GdTaO4 (gadolinium orthotantalate) in P2/c, monoclinic, +1% equibiaxial strain in (001)
functional: HSE
net magnetic moment: 1.17 μB/atom
experiment: unstrained GdTaO4 (C2/c): saturation moment per atom = 1.147 μB (powder, saturating magnetisation at 2 K and 9 T)

CaCoOS in Cmc2_1, orthorhombic, +3% [010]/[100] shear strain
functional: r²SCAN
net magnetic moment: 0.00 μB/atom

Ti3Ru in Fm-3m
functional: r²SCAN+SOC
net magnetic moment: 0.71 μB/atom

Ti2V4CN5 in P3m1, on the lattice of Ti2W4CN5
functional: HSE
net magnetic moment: 0.24 μB/atom

BaMnAs in P4/nmm, tetragonal
functional: r²SCAN
remark: doubtful: it relaxed to a cell whose proportions differ from the given one's by over 8%
net magnetic moment: 1.32 μB/atom

RhCu in Pm-3m, cubic
functional: optB88-vdW
net magnetic moment: 0.46 μB/atom

NaFeO6I in P312
functional: LDA+U
net magnetic moment: 0.22 μB/atom

EuCo2Ge2 in I4/mmm, tetragonal
functional: HSEsol
net magnetic moment: 1.41 μB/atom

Ni5Ge in P2/m, monoclinic
functional: GGA-PBEsol
remark: doubtful
net magnetic moment: 0.15 μB/atom

Mn4Ru2Al3Ga3 in I4/mmm
functional: GGA-PBEsol
net magnetic moment: 0.70 μB/atom

SrMgCo2Si2 in P-3m1, trigonal
functional: GGA-PBEsol
net magnetic moment: 0.03 μB/atom

Hf2Zr3VN6 in P-62m, hexagonal
functional: HSEsol
net magnetic moment: 0.07 μB/atom

Hf2ZrVN4 in P4mm, tetragonal, lattice fixed to that of Hf2ZrTiN4
functional: HSE
net magnetic moment: 0.30 μB/atom

eta-trimanganese dinitride
functional: AM05
net magnetic moment: 0.00 μB/atom

CrTi2SiC4 in P3m1, trigonal
functional: TM
net magnetic moment: 0.25 μB/atom

BeMn3Se4 in R3m
functional: r²SCAN+rVV10
remark: not the ground state
net magnetic moment: 1.88 μB/atom